With r2SCAN+U, we obtain for AlAu₂FeO₄ in C2/m a bulk modulus B of 178 GPa.
Calculations on SnIn₂CaN₄ in I4̄2m with r²SCAN yield a formation energy per atom of -0.30 eV/atom.
Calculations on goethite (FeO₂H) with HSE06 yield a computed band gap of 3.34 eV.
With G0W0@r2SCAN, we obtain for CaN4 in I4/mmm a band narrowing at E_F from r2SCAN to G0W0 of 9 %, an occupied bandwidth from G₀W₀ on top of r²SCAN of 1.39 eV and a G0W0 quasiparticle weight at the Fermi level (r2SCAN starting point) of 0.56.
With r2SCAN+rVV10, we obtain for Ga₂GeTe in Pmn2₁ a cell volume per atom of 26.3 Å3/atom.
As measured, BiAgP2Se6 (R-3) has a volume of 25.30 Å³/atom (293 K, diffraction). Calculations on BiAgP₂Se₆ in R3 with r²SCAN yield a cell volume per atom of 27.2 Å3/atom.
With r²SCAN, we obtain for Co2AlGe in Fm-3m a formation energy per atom of -0.27 eV/atom.
Calculations on alpha-VO₅S with r2SCAN+U+rVV10 yield a shear modulus μ of 57 GPa and a tensile modulus of 131 GPa.